Calculated properties

(110) NbVO4 surface in I41md, 4.7 Å thin film
functional: r2SCAN+rVV10
magnetization M: 0.33 μB/atom

Fe3Ni2 in I4/mmm
functional: GGA-PBE
magnetization M: 1.80 μB/atom
experiment: Fe0.6Ni0.4 (alloy, Fm-3m): saturation moment per atom = 1.673 μB (5 K, SQUID magnetometry)

(10-10) MnCrTe2 surface in P-3m1, 10.6 Å thin film
functional: GGA-PBE
magnetization M: 1.89 μB/atom

MnCoS2 in P-3m1, (10-10) surface, 5.7 Å film
functional: GGA-PBE
magnetization M: 0.34 μB/atom

NiSi2, thin film exposing the (111) face, thickness of about 9 Å, with substitution of the outermost Si by Mo
functional: GGA-PBE
magnetization M: 0.46 μB/atom

D022 VPd3 in I4/mmm, (100) surface, 7.6 Å film
functional: GGA-PBEsol
magnetization M: 0.23 μB/atom

(100) VGeO4 surface in Cmmm, 6.3 Å thin film
functional: GGA-PBEsol
magnetization M: 0.17 μB/atom

Co2Pd in Immm
functional: GGA-PBEsol
magnetization M: 1.26 μB/atom

(110) FeRuV2 surface in P4/mmm, 6.2 Å thin film
functional: GGA-PBEsol
magnetization M: 0.02 μB/atom

(001) β-FeB surface in Pnma, 4.0 Å thin film
functional: BLYP
magnetization M: 1.01 μB/atom

L12 NiFe3
functional: r²SCAN
magnetization M: 2.29 μB/atom

MoCrRe2O12, atomically thin sheet
functional: GGA-PBE
magnetization M: 0.06 μB/atom